First-principles data

Calculations on tetragonal CuPtZr₄ [I422] (-1% biaxial strain in the (100) plane) with hybrid DFT (HSE06) yield a calculated bandgap of 0.0 eV.
Calculations on monoclinic Ga₂In₂P₃Sb [Cm] with DFT (r2SCAN) yield a mean bond length between the P site and its 4 nearest neighbours of 2.494 Å.
Calculations on hexagonal AgCaAs [P6̄2m] with SCAN yield a mean atomic volume of 21 Å³/atom. In the lab, it shows a volume of 21.32 Å³/atom (diffraction).
With DFT (r2SCAN), we obtain for orthorhombic V₂Ni₄Ge₅ [Ibam] (-1% uniaxial strain along [100]) a mean atomic volume of 14 Å³/atom.
Calculations on InBiSe2 [C2/c] with MACE-MPA-0 (machine-learned potential) yield a formation energy of -0.3 eV atom⁻¹.
With MACE-MPA-0 (machine-learned potential), we obtain for monoclinic BiNdO₂Te [P2₁/m] a VRH shear modulus G of 17.56 GPa, a Young's modulus (Voigt–Reuss–Hill average) of 48.32 GPa, a polycrystalline Poisson's ratio ν (Hill average) of 0.376, a vL (polycrystal) of 3.426 km/s, a transverse wave speed cT in a polycrystalline solid of 1.530 km/s and a Debye temperature from elastic constants of 181.5 K.
With AM05, we obtain for hexagonal NiVSi [P6̄2m] (remark: not the ground state; doubtful) a formation energy of -0.6 eV atom⁻¹.
Calculations on trigonal RhBaSeO₆ [P312] (on the lattice of BaRhTeO6) with DFT (r2SCAN) yield a magnetic moment per atom of 0.1 Bohr magnetons per atom.
Calculations on rhombohedral CS₁₄ [R3̄m] with HSE06+D3(BJ) yield a me* of 0.56 mₑ.
Calculations on tetragonal Mo₂TiSiN₂ [P4mm] with PET-OMat-S (machine-learned potential) yield a lowest zone-centre optic mode frequency (negative when imaginary) of -42.73 cm⁻¹.
Calculations on rhombohedral SbNiH₆ [R3̄] (at 3 GPa) with DFT (LDA) yield a N(E) within ~0.2 eV of EF of 0.200 states/eV per atom.
Calculations on monoclinic InV₂O₆ [C2/m] (+0.75% biaxial strain in the (001) plane) with DFT (PBEsol) yield a magnetic moment per atom of 0.1 Bohr magnetons per atom.
With DFT (LDA), we obtain for GeSi8C [R3m] (on the lattice of SnSi8C) a N(E) within ~0.2 eV of EF of 0.056 states/eV per atom.
With MACE-MPA-0 (machine-learned potential), we obtain for monoclinic GaIn₅P₃As₃ [Cm] a formation energy of -0.3 eV atom⁻¹.
Calculations on rhombohedral WLu₆O₁₂ [R3̄] with hybrid DFT (HSE06) yield a calculated bandgap of 4.4 eV.
With hybrid DFT (HSE06), we obtain for SrHOCl [P63mc] (+2.25% biaxial strain in the (11-20) plane, other dimensions held) a calculated bandgap of 6.4 eV.
With PET-MAD-S 1.6 (machine-learned potential), we obtain for monoclinic HgNa₂SiSe₃Te [Cm] a formation energy of -0.7 eV atom⁻¹.
With DFT (PBEsol), we obtain for hexagonal AlKO₂ [P6₃/mmc] a formation energy of -2.4 eV atom⁻¹. Experimentally, AlKO2 (Pbca) has a formation enthalpy of -1141 kJ/mol (298 K).
Calculations on tetragonal NiK₂Cl₅ [I4mm] with MACE-MPA-0 (machine-learned potential) yield a VRH shear modulus G of 8.41 GPa, a Young's modulus (Voigt–Reuss–Hill average) of 21.77 GPa, a second-order elastic constant C11 of 30.93 GPa, a second-order elastic constant C12 of 7.90 GPa, a second-order elastic constant C13 of 13.90 GPa and a second-order elastic constant C33 of 25.93 GPa.
With hybrid DFT (HSE06), we obtain for BeZn6Se7 [R3m] a mean atomic volume of 22 Å³/atom.
Calculations on orthorhombic C₂Cl₄N₃P [Cmcm] with GW (G₀W₀@PBEsol) yield a calculated minimum direct band gap of 6.152 eV.
With hybrid DFT (HSE06), we obtain for tetragonal PbBa₄O₅ [I4/m] a calculated minimum direct band gap of 3.466 eV.
Calculations on monoclinic SOI₂ [P2₁/m] with HSE06+D3(BJ) yield a calculated bandgap of 2.0 eV.
Calculations on rhombohedral Bi₃SbS₂Te₄ [R3m] (-2.4% biaxial strain in the (0001) plane) with r2SCAN+rVV10 yield a calculated minimum direct band gap of 1.079 eV.
Calculations on Sc2Se [P-3m1] with hybrid DFT (HSE06) yield a N(E) within ~0.2 eV of EF of 0.684 states/eV per atom.
Calculations on cubic Cu₃ZnS₄ [P4̄3m] with vdW-DF yield a N(E) within ~0.2 eV of EF of 0.823 states/eV per atom.
Calculations on orthorhombic TaLa₃S₇ [Cmcm] (+3% biaxial strain in the (001) plane) with hybrid DFT (HSE06) yield a d_max from S to its first coordination shell of 2.914 Å and a strain perpendicular to the (001) plane of -1.581 %.
Calculations on cubic NbAlPb₂O₆ [Fm3̄m] (on the lattice of Ba2AlNbO6) with hybrid DFT (HSE06) yield a second-order elastic constant C44 of 109.3 GPa, a polycrystalline Poisson's ratio ν (Hill average) of 0.274, a vL (polycrystal) of 5.620 km/s, a transverse wave speed cT in a polycrystalline solid of 3.138 km/s and a Debye temperature from elastic constants of 447.6 K.
Calculations on orthorhombic Hg₂Cd₂MgSe₅ [Imm2] with PET-MAD-S 1.6 (machine-learned potential) yield a total energy with respect to the I4̄m2-ordered phase of 2.876 meV/atom.
With r2SCAN+SOC, we obtain for orthorhombic W₅NbMo₂ [Cmmm] a N(E) within ~0.4 eV of EF of 0.425 states/eV per atom.
With PET-OMAD-S (machine-learned potential), we obtain for orthorhombic IrMo [Pnma] (-2% uniaxial strain along [001]) a mean atomic volume of 14 Å³/atom. When unstrained IrMo (Pmma) is measured, the volume is 14.64 Å³/atom (diffraction).
Calculations on orthorhombic AgIrHf [Cmcm] with r2SCAN+rVV10 yield a mean atomic volume of 17 Å³/atom.